crystal	space group	case	functional	remark	result	experimental value
MgGeN<sub>2</sub> (magnesium germanium nitride)	R-3m, No. 166	(0001) biaxial strain, ε = +1%	DFT-PBEsol	-	lattice constant a 2.994 Å; lattice constant c 14.88 Å; density 5.387 g/cm³; mean distance to the nearest neighbour 2.091 Å; shortest distance from N to its first shell of neighbours 2.052 Å; longest distance from N to its first shell of neighbours 2.208 Å	unstrained MgGeN2 (Pna21): density = 4.41 g/cm³ (X-ray density, X-ray powder diffraction)
Ge<sub>4</sub>SSe<sub>3</sub>	P4/mmm, No. 123	-	SevenNet-l3i5 (machine-learned potential)	without LO-TO splitting	highest zone-center phonon 190 cm-1	-
Pb2AlNbO6	Pmm2	-	DFT-r2SCAN	-	hole mass (harmonic mean over directions) 0.505 m_e	-
Y<sub>2</sub>O<sub>2</sub>Se (yttrium oxyselenide)	I4/mmm, No. 139	-	GW (G0W0@PBE)	-	calculated band gap 3.45 eV	-
GdOBr (gadolinium oxide bromide)	P4/nmm, No. 129	(001) biaxial strain, ε = -3%	RPBE+D3(BJ)	-	magnetic moment 2.33 μB/atom	-
CoNiGeSi	P4mm, No. 99	in the unit cell of PtNiGeSi	DFT-PBEsol	doubtful	spin polarisation near the Fermi level -44.89 %	-
GaAl<sub>2</sub>PAs<sub>2</sub>	P3m1, No. 156	(0001) biaxial strain, ε = +1%	WC	-	calculated band gap 1.24 eV	-
marcasite-type ruthenium diantimonide	Pnnm, No. 58	-	AM05	-	volume 21.0 Å³/atom	volume = 21.05 Å³/atom (diffraction)
Fe<sub>3</sub>PbSeO<sub>8</sub>	Fdd2, No. 43	-	PBE+U	-	volume 13.6 Å³/atom	-
LaYO<sub>3</sub> (lanthanum yttriate)	P3m1, No. 156	(0001) biaxial strain, ε = +3%	DFT-PBEsol	-	lattice constant a 3.893 Å; lattice constant c 5.697 Å; density 6.126 g/cm³; mean distance to the nearest neighbour 2.316 Å; shortest distance from La to its first shell of neighbours 2.367 Å; longest distance from La to its first shell of neighbours 2.602 Å	-
Re<sub>2</sub>Co<sub>4</sub>TlGa	R-3m, No. 166	-	WC	not the ground state	calculated band gap 0.00 eV	-
NbReS4	-	sheet	HSE06@PBE	-	ionization potential 5.95 eV	-
MgGa<sub>2</sub>S<sub>4</sub> (magnesium gallium sulfide)	Cccm, No. 66	-	PET-OMat-S (machine-learned potential)	-	formation energy -0.76 eV/atom	-
Sc<sub>2</sub>AlN<sub>3</sub>	I4/mmm, No. 139	-	DFT-PBE	doubtful	lowest optical phonon at the zone centre (negative if imaginary) 74.92 cm⁻¹	-
SnZnO2	P21/m	-	rVV10	-	volume 16.1 Å³/atom	-
MgZnO<sub>2</sub>	P3m1, No. 156	(10-10) biaxial strain, ε = -3%	DFT-r2SCAN	-	hole mass (harmonic mean over directions) 1.260 m_e; energy relative to the unstrained cell 20.58 meV/atom; mean in-plane stress, positive in tension -12.13 GPa	-